Calculated properties

At the G0W0 with the Bethe-Salpeter equation (from r²SCAN) level, HfGeO4 (space group I41/a) (remark: estimated for the indirect exciton, with the direct one at 6.45 eV) shows a calculated Eg^opt (G0W0+BSE) of 6.32 eV. According to DFT-r2SCAN, Ga2Mn2Ge (space group C2/m) has a volume per atom of 15.8 Å3/atom. According to a photodiode's simulation (drift-diffusion, with HSE06's gap and AMSET on r²SCAN's bands), Ag4SiO4 (space group P42/n) has a bandwidth (BW) as a photodiode of 2.188 GHz, a bandwidth-efficiency product of 2.19 GHz, a photodiode saturation current density of 141.6 A/cm² and a quantum efficiency η at λ = 213 nm of 100 %. According to phonons at Γ and the response to a field (r²SCAN+rVV10), ordered SnSe0.5S0.5 (space group Pmc21) (temperature: 600, bands: hse06, carriers: electrons, doping: 19) has a total (electronic + ionic) dielectric constant passed to AMSET of 30.0 and an effective polar optical phonon energy of 25 meV. At the DFT-r2SCAN level, Ta3Ti (space group Fm-3m) shows a density of 13.73 g/cm^3, a ΔE vs. competing phases of 62 meV atom⁻¹, an E_coh of 7.08 eV per atom and a density of states at the Fermi energy of 1.37 per eV per atom. According to Boltzmann equation in the hybrid HSE06, with Y's mass set to 276, pyrochlore Y2Ge2O7 (temperature: 300, grain: 20, mass of: Y, mass: 276.0) has a coherence fraction κC/κL at 300 K (HSE06 phonon BTE, one element's mass changed) of 10.76 %, a relative contribution of four-phonon processes to the scattering of heat-carrying modes at 300 K, from the HSE06 Boltzmann transport equation with the atomic mass of one element modified of 11.5 %, a phonon mean free path at 50% cumulative lattice thermal conductivity at 300 K (BTE, HSE06, one element's mass changed) of 32.8 nm, a κL along a at 300 K (HSE06 BTE, one element's mass changed) of 5.17 W/m·K, a BTE-calculated LTC along the b axis at 300 K using the HSE06 hybrid functional with one element assigned a different mass of 5.17 W/m·K and a lattice thermal conductivity along the c axis at 300 K (BTE, HSE06) with the atomic mass of one element altered of 5.17 W/m·K. At the r²SCAN, with independent particles level, Ru3Hf2Y (space group P-3m1) shows a 193 nm k value of the film of 2.44, an optical constant n of the film at a wavelength of 193 nm of 1.99 and a film thickness required to reach an optical density of 3 at 193 nm of 43 nm. According to DFT-HSE06, ordered Mg0.25Zn0.75Se (space group I-42m) has a calculated smallest direct gap of 2.74 eV. According to perturbation theory (r²SCAN), Sb2TeSe2 (space group R-3m) has an electronic dielectric constant supplied to AMSET of 27.0. According to r²SCAN+U, alpha-MnMoO4-type VCrO4 (space group C2/m) has a volume per atom of 11.8 Å3/atom. Experiment gives it a volume of 11.66 Å³/atom (293 K, diffraction). According to strained cells' levels (r²SCAN, without spin-orbit coupling), ZnBeSi2P4 (space group I-42m) (temperature: 600, bands: hse06, carriers: electrons, doping: 19) has a deformation potential constant E1 for electrons of 2.6 eV. At the r²SCAN+rVV10 level, RbO3 (space group P21) shows an E_form of -0.71 eV per atom. At the HSE06+D3 level, In8Se (space group I4/mmm) shows a density of 7.47 g/cm^3 and a ΔE vs. competing phases of 86 meV atom⁻¹. At the r²SCAN, quasi-harmonic to first order level, Ti5CN4 (space group R-3m) shows an average linear CTE at 300 K (r2SCAN) of 7.1 ppm/K, a linear thermal expansivity α averaged from 300 K to 1000 K using the r2SCAN meta-GGA of 8.76 ppm/K, a r2SCAN-calculated mean Grüneisen constant at 300 K of 1.90 and a constant-volume thermal pressure coefficient at 300 K from the r2SCAN functional of 6.01 MPa/K. Experiment gives TiC0.2N0.8 (alloy, Fm-3m) a linear thermal expansion coefficient of 9.28 10⁻⁶/K (298 to 1273 K, high-temperature powder XRD). At the r²SCAN+rVV10 level, MoTe2O7 (space group P21/c) shows a G-modulus of 26 GPa and a Young's modulus E of 64 GPa. At the anisotropic Eliashberg theory in PBEsol level, TiSc4N5 (space group I4/mmm) shows a critical temperature within the anisotropic Migdal–Eliashberg formalism of 8.1 K. According to DFT-r2SCAN, InV2C (space group P63/mmc) has a lowest principal value of ρe-ph at 300 K from r2SCAN with any correction for spin-orbit interaction of 23.43 uOhm cm. At the vdW-DF3-opt2 level, InGeSe (space group R-3m) shows an area-normalized exfoliation energy of 17.7 meV/Å². According to DFT-r2SCAN, Nb3As (space group Pm-3n) has a volume per atom of 16.8 Å3/atom. When Nb3As (P42/n) is measured, the volume is 17.22 Å³/atom (diffraction). According to r²SCAN+rVV10, SnSe3 (space group P21/m) has a direction-averaged CLTE at 300 K (full QHA with r2SCAN) of 31.2 ppm/K, a proportion of the positive part of the thermal expansion coefficient α at 300 K cancelled by phonons with Grüneisen parameter γ < 0, from the r2SCAN functional of 5 % and a Young's modulus times the square of the dispersion-corrected r2SCAN mean linear thermal expansion coefficient at 300 K of 18.8 J/(m³ K²). According to DFT-r2SCAN, MnTaP (space group Pnma) has an E_form of -0.78 eV per atom. At the DFT-r2SCAN level, Ni7Ge (space group Fm-3m) shows an E_form of -0.10 eV per atom. At the DFT-r2SCAN level, the (130) surface of BaMg5Au3 (space group Cmcm) shows a specific surface energy of 0.79 J m⁻². According to DFT-r2SCAN, TaScC2 (space group R-3m) has a magnetic moment per atom of 0.00 Bohr magnetons per atom.